Simulation summary

| crystal | space group | functional | volume [Å³/atom] | lab value |
|---|---|---|---|---|
| zinc-blende HgSe | F-43m | PBE | 30.8 | volume = 28.07 Å³/atom (diffraction) |